DFT results

CdSiPBi (space group I2₁2₁2₁, #24), +2.4% uniaxial strain along [010]
functional: LDA
remark: without LO-TO splitting
ω_max(Γ): 424 cm^-1

La₂ScZn (space group P4mm, #99)
functional: PET-OMat-S (machine-learned potential)
remark: without LO-TO splitting
ω_max(Γ): 166 cm^-1

Ag₂HgSiSe₄ (space group I-42m, #121), +6.75% shear strain between [110] and [001]
functional: r2SCAN
remark: without LO-TO splitting
ω_max(Γ): 406 cm^-1

Ni2GeO4 (space group Fd-3m), +2% biaxial strain in the (001) plane, other dimensions held
functional: PET-OMat-S (machine-learned potential)
remark: without LO-TO splitting
ω_max(Γ): 667 cm^-1

WPdPt (space group Cmcm, #63), +3.6% biaxial strain in the (100) plane, other dimensions held
functional: EAM (force field)
remark: without LO-TO splitting
ω_max(Γ): 138 cm^-1

LiVCoAl (space group F-43m, #216)
functional: HSE06
remark: without LO-TO splitting
ω_max(Γ): 547 cm^-1

ScGaN₂ (space group Cm, #8), -1% uniaxial strain along [010]
functional: r2SCAN
remark: without LO-TO splitting
ω_max(Γ): 707 cm^-1

WTaGeSi₃ (space group Amm2, #38)
functional: PBEsol
remark: without LO-TO splitting
ω_max(Γ): 383 cm^-1

CaMgGa₂ (space group Fm-3m, #225)
functional: SevenNet-l3i5 (machine-learned potential)
remark: without LO-TO splitting
ω_max(Γ): 213 cm^-1

In₃As₂P (space group I-4m2, #119)
functional: LDA
remark: without LO-TO splitting
ω_max(Γ): 305 cm^-1

HfW₂C₂ (space group Immm, #71), on the lattice of TiW2C2
functional: r2SCAN
remark: without LO-TO splitting
ω_max(Γ): 755 cm^-1

In₃GaSe₃S (space group R3m, #160), at 3 GPa
functional: rVV10
remark: without LO-TO splitting
ω_max(Γ): 272 cm^-1

SrRhF6 (space group R-3)
functional: r2SCAN
remark: without LO-TO splitting
ω_max(Γ): 600 cm^-1

scheelite-type lutetium vanadate, at 10 GPa
functional: HSE12s
remark: without LO-TO splitting
ω_max(Γ): 931 cm^-1
measured: LuVO4 (I41/a) at ambient pressure: highest zone-centre phonon = 830 cm⁻¹ (Raman)

TlInS (space group Cmcm, #63)
functional: r2SCAN
remark: without LO-TO splitting
ω_max(Γ): 222 cm^-1

Rb₂La₂SSe₃ (space group P3m1, #156)
functional: PBEsol
remark: without LO-TO splitting
ω_max(Γ): 229 cm^-1